Computed values

## PbSnSi2Ge4 [I-4]
PET-OMAD-S (machine-learned potential) results
isotropic aggregate V_S: 2.263 km s⁻¹
θ_D from the mean sound velocity: 256.7 K

## Ag3Sb (silver antimonide) [Pmmn], (100) face, 12.0 Å slab
PBEsol results
average distance from each atom to its closest neighbor: 2.907 Å
distance between the top and bottom atomic planes of the slab: 9.802 Å
shortest interatomic distance: 2.874 Å

## B1 TaC, nitrogen dopant on a carbon site (NC), 1/16 substitution
SevenNet-l3i5 (machine-learned potential) results
ΔE_sub: -0.8 eV

## SiO2 [C2221], (110) surface, 12.9 Å film
HSEsol results
computed minimum direct band gap: 3.991 eV
measured: bulk SiO2 (P42/mnm): optical gap 8.75 eV (single crystal, 290 K, optical absorption threshold)